crystal  symmetry  system  functional  volume [Å³ per atom]  measured
monoclinic Al<sub>4</sub>HfO<sub>8</sub>  C2/m  -  r2SCAN  10.7  -
delta-Ni<sub>2</sub>Al<sub>3</sub>  P-3m1  -  r2SCAN  13.5  -
monoclinic In<sub>2</sub>SnBi<sub>2</sub>  C2/m  ISPIN = 1  r2SCAN+rVV10  29.6  -
tetragonal PdO  P42/mmc  -  r2SCAN+rVV10  12.4  volume 12.23 Å³/atom (diffraction)
rhombohedral CdGaSbTe  R3m  -  HSE06  31.9  -
cubic Ti<sub>3</sub>ON<sub>3</sub>  I-43m  -  r2SCAN  10.7  -
rhombohedral MgGeF<sub>6</sub> (magnesium hexafluorogermanate)  R-3  -  r2SCAN+rVV10  11.4  -
tetragonal Sc<sub>2</sub>ZrWO<sub>8</sub>  I-4  -  r2SCAN  11.1  -
cubic KH (potassium hydride)  Fm-3m  -  r2SCAN  22.6  volume 23.15 Å³/atom (diffraction)
eulytite (bismuth orthosilicate)  -  -  r2SCAN+rVV10  14.1  volume 14.28 Å³/atom (diffraction)
chalcopyrite zinc tin arsenide  I-42d  -  r2SCAN  25.3  volume 25.04 Å³/atom (diffraction)
hexagonal Mn<sub>2</sub>Ge  P6<sub>3</sub>/mmc  -  r2SCAN  14.4  -